Simulation summary

crystal & symmetry & method & atomic volume [Å^3/atom] & measured \\
\hline
Ni8RhGa & Cmmm & r²SCAN & 11.2 & - \\
Ba2WO5 & Pnma & HSE06 & 15.4 & - \\
LiMgCd2InS5 & Pm & r2SCAN+rVV10 & 23.6 & - \\
W3B2C2 & P6_3/mmc & r²SCAN & 10.0 & - \\
Ga2TiO5 & P2_1/c & HSE06 & 11.0 & - \\
β-brass (CuZn) & Pm-3m & r²SCAN & 12.4 & volume 12.77 Å³/atom (diffraction) \\
KDySe2 & R-3m & HSE06 & 29.1 & - \\
Cu5Sn6Sb2 & R-3m & r2SCAN+rVV10 & 20.8 & - \\
Ba2Gd2Co6B6Br & P4/nmm & r²SCAN & 15.8 & - \\
MgZnGaS3Cl & Pc & HSE06 & 22.1 & - \\
In2AlP3 & Cmc2_1 & r²SCAN & 23.8 & - \\
NbPd3Te & Amm2 & r²SCAN & 19.4 & - \\